Calculated properties

According to DFT (r2SCAN), Cu4ZnAl in Pmmn has a mean atomic volume of 12 A^3/atom.

At the DFT (r2SCAN) level, wurtzite-derived Zn$_{3}$WN$_{4}$ shows a mean atomic volume of 12 A^3/atom.

According to DFT (r2SCAN), C3 In2 N6 in P6$_{3}$/mcm has a mean atomic volume of 14 A^3/atom.

At the DFT (r2SCAN) level, SrO (strontium oxide) in P$\bar{3}$m1 shows a mean atomic volume of 17 A^3/atom. Experimentally, SrO (Fm-3m) has a volume of 17.19 Å³/atom (298 K, diffraction).

According to DFT (r2SCAN), Y2UN3 in Immm has a mean atomic volume of 15 A^3/atom.

At the DFT (r2SCAN) level, H1 Ir2 K1 O4 in R$\bar{3}$m shows a mean atomic volume of 13 A^3/atom.

At the r2SCAN+rVV10 level, In4SeS3 in Pmn21 shows a mean atomic volume of 30 A^3/atom.

At the r2SCAN+D4 level, alpha-VTeO4 in P21/c shows a mean atomic volume of 13 A^3/atom. Measurements on it find a volume of 12.78 Å³/atom (diffraction).